DFT results

tetragonal AuKTe₂ (P4/mbm, No. 127); r²SCAN+rVV10; volumetric mass density 6.24 g/cm³; E_hull (compound itself excluded from the hull) -15 meV/atom; cohesive energy 3.02 eV per atom
triclinic Fe₂MnO₄ (P1̄, No. 2); r²SCAN+U; magnetic moment per atom 0.57 Bohr magnetons per atom; vs experiment: Fe2MnO4 (spinel, Fd-3m): saturation moment per atom = 0.714 μB (0 K)
orthorhombic PdCl₃ (Immm, No. 71); r²SCAN+rVV10 (remark: the magnetic order is undecided); largest atom-resolved magnetic moment 0.18 Bohr magnetons; saturation magnetization 0.02 T; energy change from FM to the most stable non-FM ordering 1 meV per magnetic atom
monoclinic Fe₂YNaO₄ (C2/m, No. 12); r²SCAN+U; cell volume per atom 13.1 A^3/atom
cubic Nb₃Ba₄KO₁₂ (Im3̄m, No. 229), spin-paired calculation; r2SCAN; volumetric mass density 5.84 g/cm³; cohesive energy 6.10 eV per atom
TlBa2NbO6 (R-3); HSE06; theoretical bandgap energy 3.71 eV
monoclinic CuKH₂ (C2/c, No. 15); r2SCAN; theoretical minimum direct band gap 1.93 eV
tetragonal CuBS₂ (I4̄2d, No. 122), compare: elements; PBEsol; volume calculated with the PBEsol functional 13.76 A^3/atom; E_f (PBEsol) -0.418 eV per atom
tetragonal AgCs₂Cl₄ (I4/mmm, No. 139); HSEsol; magnetic moment per atom 0.14 Bohr magnetons per atom
RbVF3 (R-3m); r²SCAN+U; magnetic moment per atom 0.00 Bohr magnetons per atom
Li2BaMn2As3 (Cmc21); r2SCAN; volumetric mass density 4.58 g/cm³; E_hull (compound itself excluded from the hull) 73 meV/atom; cohesive energy 3.36 eV per atom; DOS at E_F 0.25 per eV per atom
rhombohedral Zn₃As₂ (R3m, No. 160); r2SCAN; cell volume per atom 20.3 A^3/atom; vs experiment: Zn3As2 (Pn-3m): volume = 19.61 Å³/atom (diffraction)